Computed values

Crystal	System	Method	Volume [Å³/atom]	lab value
huntite-type YAl3B4O12	P = 8 GPa	HSE	8.6	YAl3B4O12 (R32) at ambient pressure: volume = 9.03 Å³/atom (diffraction)